Calculated properties

HSE06 predicts that AgInTeS (I2₁2₁2₁) has a theoretical lowest direct bandgap of 1.20 eV and a theoretical energy gap including spin-orbit interaction of 1.06 eV. HSE06 predicts that Hg₂BeTe₃ (Imm2) has a theoretical lowest direct bandgap of 0.99 eV. HSE06 gives SrGeSe2 (P21/c) a theoretical lowest direct bandgap of 2.02 eV and a theoretical energy gap including spin-orbit interaction of 2.01 eV. HSE06 predicts that Al₂C (P6₃/mmc) has a theoretical lowest direct bandgap of 1.16 eV. HSE06 predicts that Sr₂Sn(OH)₈ (P2₁/c) has a theoretical lowest direct bandgap of 5.80 eV, a volumetric mass density of 3.78 g/cm3 and an energy relative to competing phases of -7 meV per atom. HSE06 gives Bi₂GeSe₄ (R3m) a theoretical lowest direct bandgap of 0.49 eV and a theoretical energy gap including spin-orbit interaction of 0.00 eV. HSE06 predicts that Tl₂ZnSiTe₄ (I4̄2m) has a theoretical lowest direct bandgap of 0.88 eV and a theoretical energy gap including spin-orbit interaction of 0.66 eV. HSE06 gives BaInAlSe₄ (P4/nbm) a theoretical lowest direct bandgap of 2.93 eV and a theoretical energy gap including spin-orbit interaction of 2.43 eV. HSE06 gives DyAsO₄ (I4₁/amd) (remark: 4f levels left out) a theoretical lowest direct bandgap of 6.05 eV and a theoretical energy gap including spin-orbit interaction of 6.05 eV. HSE06 predicts that GaAl₂Te₃ (C2/m) has a theoretical lowest direct bandgap of 2.08 eV. HSE06 gives Sb(TeO₃)Cl (Pnma) a theoretical lowest direct bandgap of 4.56 eV. HSE06 gives Cd₂SnSiN₄ (Pmn2₁) a theoretical lowest direct bandgap of 1.34 eV. HSE06 gives BaTa2O6 (Pmc21) a theoretical lowest direct bandgap of 4.85 eV, a volumetric mass density of 7.83 g/cm3 and an energy relative to competing phases of 26 meV per atom. In experiments on BaTa2O6 (hexagonal, P6/mmm), the density is 7.65 g/cm³ (experimental density). In experiments on BaTa2O6 (tetragonal, P4/mbm), the band gap is 3.8 eV. HSE06 gives Ag₃Sn₂Si₃P₆ (I4̄3m) a theoretical lowest direct bandgap of 0.55 eV. r²SCAN gives BaTi4O9 (Pmmn) a theoretical lowest direct bandgap of 3.48 eV and a theoretical energy gap including spin-orbit interaction of 3.23 eV. Experimentally, it has a band gap of 3.7 eV. HSE06 predicts that gadolinium gallium garnet (Gd₃Ga₅O₁₂) has a theoretical lowest direct bandgap of 5.17 eV. As measured, it has a band gap of 5.66 eV (single crystal, spectroscopic ellipsometry and transmittance).